## Ba2SnOS3 [Ama2, no. 40]
hybrid DFT (HSE06) results
calculated least direct gap: 3.87 eV

## holmium niobium ruthenium germanide (HoNbRu4Ge2) [I41/amd, no. 141]
DFT-PBE results
density: 10.77 g/cm³
energy above competing phases: 19 meV/atom

## K4Sb2Br3Cl9 [P-1, no. 2]
HSEsol results
magnetic moment: 0.00 μB/atom

## scandium magnesium carbide (Sc2MgC) [P-3m1, no. 164]
DFT (r2SCAN) results
bulk modulus: 69 GPa

## YOs2 intermetallic [Fd-3m, no. 227]
DFT (r2SCAN) results
shear modulus: 30 GPa
Young's modulus: 85 GPa

## cesium manganese telluride (CsMnTe2) [I-4m2, no. 119]
r2SCAN+rVV10 results
formation energy: -0.76 eV/atom

## Rb5Br7 [P2/m], start: HSE06
GW (G₀W₀@HSE06) results
calculated band gap: 5.28 eV

## Cs2MoBr2Cl4 [I4/mmm, no. 139]
r2SCAN+U+rVV10 results
density: 3.93 g/cm³
energy above competing phases: 0 meV/atom

## K8Ni2Mo3O16 [P1]
r2SCAN+U results
density: 2.93 g/cm³
energy above competing phases: 42 meV/atom

## lithium yttrium bismuth antimonide (LiYBiSb) [P4/nmm, no. 129], NM calculation
DFT (r2SCAN) results
calculated band gap: 0.00 eV

## LiCeIr intermetallic [Pnma, no. 62]
DFT (r2SCAN) results
formation energy: -0.55 eV/atom

## thallium indium chloride (TlIn3Cl4) [R3, no. 146]
r2SCAN+rVV10 results
formation energy: -1.03 eV/atom

## ZrTiCu intermetallic [I4mm, no. 107]
DFT (r2SCAN) results
calculated band gap: 0.00 eV

## iron fluoride (FeF4) [Fdd2, no. 43]
r2SCAN+U+rVV10 results
calculated band gap: 1.82 eV

## rubidium zinc arsenide (RbZnAs) [P63/mmc, no. 194]
hybrid DFT (HSE06) results
calculated least direct gap: 1.01 eV

## MgB2O4 [P21/c, no. 14]
PBE0 results
calculated band gap: 7.85 eV

## potassium silver copper fluoride (KAgCuF6) [C2/c, no. 15]
DFT (r2SCAN) results
magnetic moment: 0.00 μB/atom

## lithium manganese fluoride (Li2Mn3F8) [P-1, no. 2]
r2SCAN+U results
remark: the magnetic order is undecided
magnetic moment: 0.38 μB/atom

## scandium zirconium germanide (ScZrGe2) [Pmmn, no. 59]
DFT (r2SCAN) results
formation energy: -0.88 eV/atom

## thiospinel CuFeCr4S8
DFT (r2SCAN) results
largest atomic moment: 3.47 μB
magnetisation: 0.34 T
lead of parallel spins over the best other order: -122 meV per magnetic atom
measured: ordered moment = 3.06 μB (powder, for Fe, neutron diffraction); Fe0.5Cu0.5Cr2S4 (alloy, F-43m): saturation moment per atom = 0.4571 μB (4 K, SQUID magnetometry)

## BeVSiO4 [Cmcm, no. 63]
r2SCAN+U results
density: 3.84 g/cm³
energy above competing phases: 66 meV/atom

## Eu2IBrF2 [P4mm, no. 99]
BEEF-vdW results
volume: 27.1 Å³/atom

## Pd2BrCl3 [P-1, no. 2]
r2SCAN+rVV10 results
magnetic moment: 0.00 μB/atom

## hafnium nickel arsenide (HfNi4As2) [P42/mnm, no. 136]
DFT (r2SCAN) results
volume: 13.0 Å³/atom

## thallium tantalum fluoride (TlTaF6) [P42/mcm, no. 132]
DFT (r2SCAN) results
volume: 18.4 Å³/atom

## Rb2CuVS4 [Fddd]
hybrid DFT (HSE06) results
calculated band gap: 2.32 eV

## sodium lead oxide (Na2PbO3) [C2/m, no. 12]
DFT (r2SCAN) results
formation energy: -1.49 eV/atom
measured: Na2PbO3 (phase not stated): formation enthalpy = -205 kcal/mol, or -1.48 eV/atom (298 K)

## C5H8O4Se3 [P1]
r2SCAN+D4 results
formation energy: -0.35 eV/atom

## cesium silver iron chloride (Cs2AgFeCl6) [Fm-3m, no. 225]
r2SCAN+U+rVV10 results
spin polarisation of a current along its best direction: 0.0 %
largest altermagnetic splitting: 0.00 eV
mean altermagnetic splitting: 0.000 eV

## barium iron titanium oxide (Ba4Fe3TiO12) [P3m1, no. 156]
DFT (r2SCAN) results
volume: 13.9 Å³/atom

## Rb2OsO2Cl4 [I4/mmm]
DD-r2SCANH with spin-orbit coupling results
calculated band gap: 4.96 eV

## thallium cobalt fluoride (Tl3CoF6) [C2/m, no. 12]
r2SCAN+U results
magnetic moment: 0.00 μB/atom